monoclinic ordered BiSbSe0.5Te2.5 in Cm, monoclinic; SevenNet-l3i5 (machine-learned potential) (remark: doubtful: it includes the strain energy of another functional's geometry); formation energy per atom: -0.20 eV per atom
NaYAgIn, slab cut parallel to the (110) plane, approx. thickness 8 Å, Zn instead of the outermost In; DFT-PBEsol; density of electronic states g(E) within roughly 0.2 eV on either side of the Fermi level: 0.853 states/eV per atom
InBAl8As6Sb4 in Pm; DFT-PBEsol; formation energy per atom: -0.13 eV per atom
monoclinic Sb3AsO6 in P21, monoclinic; PBE+D3 (remark: doubtful: it includes the strain energy of another functional's geometry); ΔE_mix vs. P21/c As2O3 and P21/c Sb2O3: -4.475 meV per atom
monoclinic molybdenum ditelluride in P21/m, monoclinic; PBE+D3(BJ); unit cell dimension a: 6.335 angstrom; b: 3.470 angstrom; c-axis lattice parameter: 13.27 angstrom; density: 8.018 g cm⁻³; ⟨dNN⟩: 2.729 angstrom; β (conventional cell): 94.01 degrees [expt.: a = 6.339, b = 3.466, c = 13.844 Å (1T' monoclinic, X-ray diffraction, on the paper's own axes), density = 7.67 g/cm³ (β, monoclinic)]
monoclinic CoNiSi4 in C2/m, monoclinic, (100)-oriented surface, 12.3 Å thick layer; DFT-PBEsol; work function Φ: 4.93 eV
orthorhombic gold(I) sulfate in Fddd, orthorhombic, 2D sheet, 2-layer; r2SCAN+D3(BJ); ionization energy: 5.85 eV
rhombohedral scandium(III) chloride in R-3, rhombohedral, 2D sheet, 3-layer; DFT-HSE06; E_vac − E_CBM: 3.67 eV
monoclinic RuCo5Ni in Cm, monoclinic, (010)-oriented surface, 6.3 Å thick layer; DFT-PBE; magnetization M: 1.40 Bohr magnetons per atom
orthorhombic ordered NiGe0.5Si0.5 in Pmn21, orthorhombic, (100)-oriented surface, 8.4 Å thick layer; DFT-PBE (remark: doubtful: it includes the strain energy of another functional's geometry); surface energy per unit area: 1.62 J/m²
trigonal Ga2NP in P3m1, trigonal; r2SCAN+D4; formation energy per atom: -0.32 eV per atom
chalcopyrite-type zinc silicon phosphide, (110)-oriented surface, 5.7 Å thick layer; DFT-PBEsol; E_vac − E_CBM: 5.31 eV
cubic Si4GeC3 in P-43m, cubic; rSCAN (remark: doubtful); density of electronic states g(E) within roughly 0.4 eV on either side of the Fermi level: 0.088 states/eV per atom
trigonal BaCd2CSe in P3m1, trigonal, I atom occupying a Se lattice site, 1 in every 6, with -1% equibiaxial strain parallel to (0001) in the ordered crystal's frame; DFT-PBE (remark: doubtful: the moment doesn't fit the electron count, so bands are partly filled on this k-mesh); M_tot per cell: 0.559 μB; largest on-site spin moment: 0.030 μB
orthorhombic HfZrWN3 in Imm2, orthorhombic; PET-OMat-S (machine-learned potential); mean atomic volume: 11.3 Å³ per atom
antifluorite Mg2Ge in Fm-3m; DFT-HSE06; computed largest energy gap near the Fermi level: 0.567 eV; computed energy separation between the highest filled and lowest empty states: 0.567 eV [expt.: band gap = 0.53 eV (300 K, indirect)]